With HSEsol, we obtain for a sheet of Sb4STe5 (space group Cm) (3-layer-thick film) a computed minimum direct band gap of 0.292 eV.
With DFT (LDA), we obtain for YNbO4(010) (space group P2/c) (16.2 Å thick film) a computed minimum direct band gap of 3.109 eV. Experiment gives bulk YNbO4 (monoclinic fergusonite, C2/c) a band gap of 4.55 eV (powder, UV-vis diffuse reflectance).